DFT results

Ge₃Te₂Se in P3̄m1; r2SCAN+rVV10; calculated E_gap 0.15 eV
Co₁₇Zr₂ in R3̄m; DFT-r2SCAN; calculated E_gap 0.00 eV
Ta₂CrO₆ in P4₂/mnm; DFT-HSE06; calculated E_gap 1.02 eV
In₂Cu₂TeS₃ in C2; DFT-HSE06; calculated E_gap 1.16 eV
TaSr₂O₄ in I4/mmm; DFT-r2SCAN; calculated E_gap 0.00 eV
chalcopyrite AlAgS₂; DFT-HSE06; calculated E_gap 3.21 eV; vs experiment: band gap = 3.13 eV (chalcopyrite)
Rb2Pb2Te3 in I213; DFT-HSE06; calculated E_gap 1.71 eV
AlScCO in P6₃mc; DFT-HSE06; calculated E_gap 2.20 eV
HfLa₂Se₅ in Pnma; DFT-HSE06; calculated E_gap 1.42 eV
NiPdTe in Pnma; DFT-HSE06; calculated E_gap 0.00 eV
In₁₅AuAg₁₆Te₂₄Se₈ in P1; DFT-HSE06; calculated E_gap 0.00 eV
Pd₂NdSi in Pnma; DFT-r2SCAN (remark: 4f levels left out); calculated E_gap 0.00 eV
monoclinic VLaO₄; DD-RSH-CAM with spin-orbit coupling; calculated E_gap 6.68 eV; vs experiment: optical gap = 3.4 eV (roughly, from a Tauc plot that assumes an indirect gap, at room temperature, by diffuse reflectance, on a polycrystal)
TiBa₂S₄ in P2₁/c, spin-restricted; r2SCAN+rVV10; calculated E_gap 2.49 eV
MgBa₂N₂ in I4/mmm; DFT-HSE06; calculated E_gap 0.53 eV
AlZnAsS in R3m; HSE06+D3; calculated E_gap 2.34 eV
SrTiTeO6 in P312; DFT-HSE06; calculated E_gap 4.30 eV
HfBiSrKO₆ in F4̄3m; DD-RSH-CAM with spin-orbit coupling; calculated E_gap 4.59 eV
Ca3SnSe4 in P4/mmm, start: r²SCAN; GW (G₀W₀@r2SCAN); calculated E_gap 0.92 eV
GaGeSe in R3̄m; DFT-HSE06; calculated E_gap 1.08 eV
SnGa₂CdAs₄ in I4̄2m; HSE06+D3; calculated E_gap 0.80 eV
In₂TeSe₂ in I4₁md; r2SCANh; calculated E_gap 2.33 eV
IrSr₃ in P3̄1m; r2SCAN+rVV10; calculated E_gap 0.00 eV
Li2Ga7 in C2/m; r2SCAN+rVV10; calculated E_gap 0.11 eV